| formula | space group | system | theory | remark | computed E_gap [eV] | expt. |
|---|---|---|---|---|---|---|
| Zn₃CdMg₂S₆ | #156 | - | HSE | - | 1.7 | - |
| AlGa₂N₃ | #156 | -1.5% axial strain in the [0001] direction | HSE | - | 3.8 | AlGa2N3 (alloy, P63mc): band gap 4.09 eV (film, photoluminescence peak) |
| Sn₂Ca₂SiP | #99 | fixed Ca₂Sn₂AsP cell | HSE03 | - | 0.0 | - |
| Ga₂BaO₄ | #182 | fixed BaAl₂O₄ cell | r²SCANh+SOC | - | 4.6 | - |
| TiZrN | #65 | - | HSE | - | 0.0 | - |
| GaTaB | #11 | - | GGA-PBEsol | doubtful: it relaxed to a cell whose proportions differ from the given one's by over 8% | 0.0 | - |
| AlInNa₂Se₃S | #1 | - | GW (G0W0 from r²SCAN) | - | 3.8 | - |
| AlMo₆Ge | #200 | - | r²SCAN | - | 0.0 | - |
| L12 TaCo3 | Pm-3m | +2.4% biaxial strain in the (111) plane, other dimensions held | GGA-PBEsol | - | 0.0 | - |
| CdCu₂GeSe₃Te | #8 | - | LDA (VWN) | - | 0.0 | - |
| GaRuAl | #63 | fixed MgRuGa cell | HSE | - | 0.0 | - |
| CdMgSi₂As₄ | #82 | - | PBE0-1/3 | - | 3.0 | - |
| RuB₂ | #59 | (010) plane strained biaxially by +0.5% | HSE | - | 0.0 | unstrained RuB2 (orthorhombic layered, puckered boron honeycomb, Pmmn): band gap 0 eV (metallic, no gap) |
| TlCu₂BSe₄ | #82 | - | evGW0@r²SCAN | - | 0.5 | - |
| B₃As₂Sb | #156 | -2.25% biaxial strain in (101̄0), no Poisson relaxation | B3PW91 | - | 1.6 | - |
| AlAuZr | #216 | - | HSE12 | - | 1.0 | - |
| KRbCs₂Cl₃F | #6 | - | PBEsol+SOC | - | 4.7 | - |
| Ni₅GeSi | #123 | - | HSE | - | 0.0 | - |
| HgCsF | #129 | - | GGA-PBEsol | - | 0.4 | - |
| Zn₆MgSe₆Te | #160 | - | GGA-PBEsol | - | 0.2 | - |
| Bi₂Cl₂I₃Br | #1 | - | r²SCAN+D3(BJ) | - | 2.7 | - |
| InAlP2 | P-4m2 | -1.5% biaxial strain in the (100) plane | GGA-PBEsol | - | 1.1 | In0.5Al0.5P (zincblende random alloy, F-43m): smallest direct gap 2.6 eV (film, low-temperature optical absorption) |
| ordered Zr₀.₂₅Ti₀.₇₅S₂ | #166 | - | HISS | - | 0.8 | - |
| fluorite-type HgF₂ | - | - | B3PW91 | - | 3.1 | - |